Calculated properties

Q: What does r2SCAN give for the (11-21) surface of LaNiAl (P-62m) (no spin)?
A: The surface formation energy is 1.11 J m⁻².

Q: What does r2SCAN give for ScPt5Ga2 (P4/mmm, #123)?
A: The formation energy per atom is -0.86 eV per atom.

Q: What does r2SCAN give for La2Cu6Ti7TaO24 (R-3, #148) (remark: the magnetic order is undecided)?
A: The magnetic moment is 0.07 Bohr magnetons per atom.

Task: estimate the r2SCAN+rVV10 result for ZnInO(PO4) (Pnnm, #58).
Answer: V/N 13.2 A^3/atom

Task: estimate the HSE06 result for MgAu2SnO4 (P2/m, #10).
Answer: magnetic moment 0.00 Bohr magnetons per atom

Q: What does HSE06+MBD-FI (on r2SCAN+U+rVV10's structures) give for Co2TiSi4O12 (P-1, #2) (scheme: MBD-FI, parts: layers)?
A: The interlayer binding energy (HSE06+MBD-FI) is 10.5 meV/Å².

Task: estimate the r2SCAN result for Hf6CN2 (P-31m).
Answer: V/N 15.8 A^3/atom

Task: estimate the r2SCAN+rVV10 result for PbCdZn4BeIn8Se20 (I-4, #82).
Answer: bulk modulus B 39 GPa

Q: What does r2SCAN with spin-orbit coupling give for InNbN2 (P6_3/mmc, #194) (temperature: 300, doping: 20)?
A: The electron m*_cond at n = 10²⁰ cm⁻³ and 300 K is 0.51 mₑ, the maximum n-type power factor at 300 K (τ = 10 fs) is 14.9 μW/(cm K²), the maximum n-type power factor along the best axis at 300 K (τ = 10 fs) is 15.9 μW/(cm K²), the p-type conductivity mass at 300 K and a doping level of 10²⁰ cm⁻³ is 0.83 mₑ, the (S²σ)_max for hole doping (CRTA, τ = 10 fs, T = 300 K) is 4.3 μW/(cm K²) and the best-axis power factor S²σ at optimal hole doping at 300 K for a relaxation time of 10 fs is 5.0 μW/(cm K²).

Task: estimate the r2SCAN result for TaBO4 (I4_1/a, #88).
Answer: bulk modulus B 321 GPa

Q: What does r2SCAN+rVV10 give for ordered AcTe0.5Se0.5 (P6_3/mmc, #194)?
A: The surface energy γ of the lowest-energy face in its most stable termination is 0.75 J m⁻².

Q: What does r2SCAN+rVV10 give for the (13-2) surface of Tl2Sn2S5 (C2/c)?
A: The surface formation energy is 0.36 J m⁻².

Task: estimate the r2SCAN result for ordered PtGe0.5Si0.5 (P2_1/m, #11).
Answer: formation energy per atom -0.58 eV per atom

Task: estimate the r2SCAN result for hexagonal La2O3 (P-3m1).
Answer: Wulff-averaged surface energy 0.79 J m⁻², relative area of the most exposed facet family in the Wulff construction 69 %, Wulff shape flatness 1.06, elongation of the Wulff shape 1, Wulff shape sphericity Ψ 0.87 and formation energy of a 5 nm nanoparticle -3.571 eV per atom

Task: estimate the r2SCAN result for Cs2Sr2TiTa2O10 (Fmm2).
Answer: formation energy per atom -3.10 eV per atom

Task: estimate the r2SCAN result for the (01-12) TlScO3 surface (R-3, #148).
Answer: surface formation energy 1.11 J m⁻²

Task: estimate the HSE06 result for La3Si6N11 (P4bm, #100).
Answer: V/N 12.5 A^3/atom
In experiments on La3Si6N11 (P4bm), the volume is 12.59 Å³/atom (293 K, diffraction).

Task: estimate the r2SCAN result for TiW2O6 (P21/c).
Answer: formation energy per atom -2.46 eV per atom

Q: What does r2SCAN give for Au4HgSb12 (Im-3)?
A: The magnetic moment is 0.00 Bohr magnetons per atom.

Task: estimate the r2SCAN result for LaPdGe (P63/mmc).
Answer: magnetic moment 0.00 Bohr magnetons per atom

Q: What does r2SCAN+D4 give for GaSCl (P3c1)?
A: The crystallographic density Dx is 3.13 g/cm^3 and the energy relative to the most stable decomposition products is 10 meV atom⁻¹.

Q: What does r2SCAN+D4 give for V6MoSe14 (P6_3/m, #176)?
A: The bulk modulus B is 40 GPa.

Task: estimate the r2SCAN+rVV10 result for Sn5Sb2Te2 (P-3m1, #164).
Answer: magnetic moment 0.00 Bohr magnetons per atom

Q: What does r2SCAN give for Ni12Pd4B (Im-3m)?
A: The largest local moment is 0.87 Bohr magnetons, the magnetic polarization J is 0.52 T, the magnitude of the spin polarisation of the Fermi-level density of states is 73 % and the energy change from FM to the most stable non-FM ordering is 41 meV per magnetic atom.

Task: estimate the r2SCAN result for the (112) surface of LaNiRhGa2 (P4/nmm) (remark: on (112), next to La and Rh).
Answer: adsorption energy ΔE_ads of CH4 dissociated into neighboring fragments, calculated with r2SCAN 0.07 eV

Task: estimate the r2SCANh result for B20 RuGe.
Answer: V/N 14.1 A^3/atom

Task: estimate the r2SCAN result for Co2VN3 (Imm2).
Answer: G 54 GPa and modulus of elasticity in tension 145 GPa

Task: estimate the r2SCAN result for Ca2PdC6 (R-3m, #166).
Answer: crystallographic density Dx 3.42 g/cm^3, energy relative to the most stable decomposition products 39 meV atom⁻¹, E_coh 6.19 eV per atom and total DOS at the Fermi energy 0.31 per eV per atom

Q: What does r2SCAN give for PtGe2O6 (Pbcn, #60)?
A: The G is 137 GPa and the modulus of elasticity in tension is 349 GPa.

Task: estimate the r2SCAN result for the (201) Cr2VBO6 surface (P2_1/c, #14).
Answer: surface formation energy 1.75 J m⁻²

Task: estimate the r2SCAN result for Bi2O3 (Pbcn, #60).
Answer: G 23 GPa and modulus of elasticity in tension 56 GPa
Experiment gives Bi2O3 (β (tetragonal)) a Young's modulus of 90 GPa (490 nm film on fused quartz, (021) oriented, nanoindentation).

Q: What does r2SCAN+rVV10 give for Pb2Sc5Zr2N6 (I4/mmm, #139)?
A: The V/N is 15.3 A^3/atom.